Ge3Si7 in R3m, -0.8% biaxial strain in the (010) plane
functional: PBEsol
V/N: 20.7 Å3/atom

LaPbAlTiO6 in F-43m, cubic, under uniaxial strain of +1% in the [001] direction
functional: HSEsol
calculated band gap: 3.76 eV

antifluorite dirhodium phosphide
functional: PBEsol
incompressibility: 255 GPa

YCoGa5 in P4/mmm, tetragonal, under an applied pressure of 6 GPa
functional: PET-MAD-S 1.6 (machine-learned potential)
V/N: 15.9 Å3/atom

NbSi5C6 in P3m1, trigonal
functional: PBEsol
average DOS within approximately ±0.4 eV of the Fermi level: 0.203 states/eV per atom

YCu3Se3 in R-3, rhombohedral
functional: SevenNet-0 (machine-learned potential)
enthalpy of formation: -0.74 eV atom⁻¹

Ga4Al2P5As in Pmm2, orthorhombic, -1.5% axial strain along [010] at fixed cross-section
functional: PBE0@PBE
calculated band gap: 2.63 eV

HfZrS4 in P-4m2
functional: PBEsol
enthalpy of formation: -1.41 eV atom⁻¹

GaAl2P3 in Imm2, orthorhombic, at the lattice parameters of GaAl2As3
functional: PET-OMat-S (machine-learned potential)
modulus of rigidity (Hill average): 43.36 GPa
modulus of elasticity (Hill average): 98.01 GPa

Mg3HgS2Se2 in Pmm2, orthorhombic
functional: PBE
remark: doubtful
harmonic average of the effective mass of holes over crystal directions: 0.807 m_0

L10 iron platinum
functional: PBEsol
average DOS within approximately ±0.2 eV of the Fermi level: 0.642 states/eV per atom
mean magnitude of the group velocity on the Fermi surface: 5.194 10⁵ m/s
spin polarisation near the Fermi level: -35.41 %
maximum spin magnetic moment on a single atom: 2.837 Bohr magnetons
isotropically averaged Drude plasma energy: 6.611 eV
Drude plasma frequency for light polarized in the basal plane: 6.840 eV
measured: ordered moment 2.8 μB (for Fe, by neutron diffraction, on a bulk sample)

nickel hexathiohypodiphosphate in C2/m, monoclinic, (001) biaxial strain, ε = -0.75%
functional: rVV10
lattice constant a: 5.829 Å
b: 10.10 Å
lattice parameter c: 6.639 Å
D_calc: 3.301 g/cm³
average nearest-neighbor distance: 2.138 Å
min. Ni–1NN distance: 2.456 Å
measured: NiPS3 (C2/m): a = 5.812 Å (on the paper's own axes)

PtMgO2 in R-3m, rhombohedral
functional: SevenNet-l3i5 (machine-learned potential)
remark: without LO-TO splitting
highest-frequency Γ mode without LO–TO splitting: 739 cm⁻¹

BaHfSbBi in R3m, rhombohedral
functional: PBE
V/N: 33.6 Å3/atom

TaNbC2 in P-6, -3% biaxial strain in the (10-10) plane
functional: PET-OMAD-S (machine-learned potential)
V/N: 11.6 Å3/atom

hieratite (KSF), under uniaxial strain of +0.8% in the [001] direction
functional: PBE
remark: without LO-TO splitting
highest-frequency Γ mode without LO–TO splitting: 698 cm⁻¹
measured: unstrained K2SiF6 (cubic, Fm-3m): highest zone-centre phonon 722 cm⁻¹ (powder, infrared and INS)

ZrTiO4 in P-421m
functional: PBE
V/N: 11.9 Å3/atom

Mg2Pb in P-3m1
functional: PET-MAD-S 1.6 (machine-learned potential)
modulus of rigidity (Hill average): 15.42 GPa
modulus of elasticity (Hill average): 40.82 GPa
elastic constant C11: 60.28 GPa
elastic constant C12: 26.67 GPa
elastic constant C13: 26.57 GPa
elastic constant C33: 66.72 GPa
measured: Mg2Pb (Fm-3m): shear modulus 28.3 GPa, Young's modulus 68.2 GPa

KNbO3 in R-3
functional: vdW-DF-C09
remark: doubtful: it includes the strain energy of another functional's geometry
enthalpy of formation: -2.79 eV atom⁻¹
measured: KNbO3 (orthorhombic perovskite, Amm2): formation enthalpy -1336 kJ/mol, or -2.769 eV/atom (powder, 298 K, oxide melt solution calorimetry with thermochemical cycle)

Si4GeSn3 in P2, monoclinic
functional: GFN1-xTB (tight binding)
incompressibility: 69 GPa

KMo3S3 in P63/m, hexagonal, (0001) biaxial strain, ε = -0.5%
functional: PET-OMAD-S+D3(BJ) (machine-learned potential)
ΔE vs. the undeformed cell: 0.226 meV atom⁻¹
direction-averaged in-plane stress σip (positive for tension): -0.394 GPa

AgZn in P4/mmm
functional: RPBE
average DOS within approximately ±0.2 eV of the Fermi level: 0.258 states/eV per atom
mean magnitude of the group velocity on the Fermi surface: 14.19 10⁵ m/s

YTaO4 in P-4m2
functional: PBEsol
V/N: 11.2 Å3/atom
measured: YTaO4 (P2/c): volume 12.25 Å³/atom (diffraction)

Pb6ZnS7 in R-3m, rhombohedral
functional: LDA
calculated band gap: 0.00 eV